Calculated properties

Experimentally, ZnS (F-43m) has a band gap of 3.7 eV (zincblende, 300 K). According to HSE06, zinc-blende ZnS (F-43m) has a theoretical smallest direct gap of 3.37 eV.

According to r2SCAN, SrNdCuGaO₅ (Cm, No. 8) has a cell volume per atom of 13.3 Å³ per atom.

According to r²SCANh, AgAlSeS (Cc, No. 9) has a magnetization M of 0.00 μ_B/atom.

According to r²SCAN+rVV10, NiCrTe₂ (P2₁/c, No. 14) has an interlayer sliding barrier of 4.07 meV/Å² and a barrier height for layer gliding (at the higher-barrier gap where there are two) of 4.07 meV/Å².

At the HSE06 level, Ag₁₆MnGe₇O₂₄ (P1, No. 1) shows a ΔEf of -0.85 eV per atom.

At the HSE06 level, Ca₂ZnO₃ (C2/c, No. 15) shows a theoretical smallest direct gap of 4.30 eV.

According to r²SCAN+U, a neutral vacancy on the O sublattice in Cr(SO₄)F (C2/c, No. 15) (O-rich regime) has an E_form of 3.30 eV.

At the r2SCAN level, MnBe2Si (I-4m2) shows a highest magnetic moment on any atom of 1.94 μ_B, a saturation magnetic polarisation Js of 0.00 T, an absolute DOS spin polarization at EF of 0.00 % and a min(E_non-FM) − EFM of -102 meV per magnetic atom.

At the G0W0 from r²SCAN level, Zn2HfO4 (C2/m) (start: r²SCAN) shows a minimum direct G0W0 band gap (r2SCAN starting point) of 5.12 eV and a difference between the direct and fundamental band gaps (G0W0 from r2SCAN) of 0.00 eV.

According to r2SCAN, Ta₄CN(100) (C2/m, No. 12) (slab: large) has a DFT-r2SCAN adsorption energy of atomic fluorine of -1.932 eV.

Experimentally, Sr2WO5 (Pna21) has a band gap of 4.0 eV (powder, UV-vis diffuse reflectance). According to HSE06, Sr₂WO₅ (Pnma, No. 62) has a theoretical band-gap energy of 4.37 eV.

According to r²SCAN+rVV10, La₄IrSe₃ (Cmmm, No. 65) has a ΔEf of -1.88 eV per atom.

At the r2SCAN level, Ta₃Al(010) (Cmcm, No. 63) shows an E_vac − EF of 4.78 eV.

At the r2SCAN level, AgPTe (Pnma, No. 62) shows a cell volume per atom of 26.1 Å³ per atom.

According to HSE06+D3, ordered CdTe₀.₅Se₀.₂₅S₀.₂₅ (I-42m, No. 121) has a theoretical band-gap energy of 1.45 eV.

According to r²SCAN+rVV10, against HSE06's band edges, a Na dopant on a Pb site in β-lead monoxide has a donor level below the CBM of 2.52 eV, an acceptor ionization energy ΔEA from the valence band edge of 0.55 eV, a depth ΔE of the deepest defect level from the closer of Ec and Ev of 0.55 eV, a defect-related photoluminescence (PL) peak energy of 1.68 eV and a classical energy barrier to non-radiative capture at the defect of 0.97 eV.

According to r2SCAN, Sc₅In₂O₂ (Imma, No. 74) has a bulk elastic modulus of 88 GPa.

Measurements on Mg2SiO4 (Imma) find a volume of 9.63 Å³/atom (diffraction). According to r2SCAN, wadsleyite (Mg2SiO4) (Imma) has a cell volume per atom of 9.6 Å³ per atom.

According to r2SCAN, cubic double perovskite strontium magnesium tungstate has a cell volume per atom of 12.4 Å³ per atom.

According to the study of adsorption in HSE06+D4 (starting from r²SCAN's structures), Ti₅SiSb₂(100) (I4/mcm, No. 140) has a HSE06-D4 Ead of H of -1.39 eV, a CO adsorption energy (HSE06+D4) of -3.60 eV and a hydrogen adsorption energy minus CO adsorption energy from HSE06 with the D4 dispersion correction of 2.21 eV.

According to r2SCAN, SrRh₄As₂ (P4₂/mnm, No. 136) has a cell volume per atom of 16.8 Å³ per atom.

According to r2SCAN, an interstitial H atom in Ti₃Ga₂N (P4₁32, No. 213) has a H–host binding energy for a single guest atom of 0.03 eV, a relaxation volume of one H interstitial of 2.5 Å3 and a difference in total cell magnetic moment (with minus without one interstitial H atom) of 0.00 μ_B.

According to r2SCAN, Ag16Hg8AuGe7S32 (P1) has a highest magnetic moment on any atom of 0.18 μ_B, a saturation magnetic polarisation Js of 0.00 T and a min(E_non-FM) − EFM of -3 meV per magnetic atom.

According to PBEsol, Ta2CuGa3 (P63/mmc) (compare: mixture) has a volume calculated with the PBEsol functional of 14.46 Å³ per atom and an energy of formation ΔEf (GGA-PBEsol) of -0.270 eV per atom.

According to r2SCAN, SrAgHf₇O₁₆ (P1, No. 1) has a modulus of rigidity of 84 GPa and an elastic modulus (E) of 214 GPa.

According to r2SCAN, CuRu2O6 (P321) has a ρ of 6.68 g/cc, an energy relative to competing phases of 23 meV atom⁻¹, an energy of cohesion of 4.70 eV per atom and a total density of states (TDOS) at EF of 0.22 per eV per atom.

At the r2SCAN level, LaCoRuGe₂ (I-4m2, No. 119) shows a cell volume per atom of 18.0 Å³ per atom.

According to HSE06, NaCu₂NbS₄ (Ama2, No. 40) has a theoretical band-gap energy of 2.70 eV.

At the HSE06 level, Ag₈Ga₇CrO₁₆ (R-3m, No. 166) shows a cell volume per atom of 12.0 Å³ per atom.

At the r2SCAN level, ScMgIn(20-21) (P-62m, No. 189) shows an E_surf of 1.11 J/m^2.

At the PBEsol level, Sc3Si5 (P-62m) shows a cell volume per atom of 16.3 Å³ per atom.

According to r2SCAN, K₂CuP (Cmcm, No. 63) has a ρ of 2.76 g/cc, an energy relative to competing phases of -28 meV atom⁻¹ and an energy of cohesion of 2.68 eV per atom.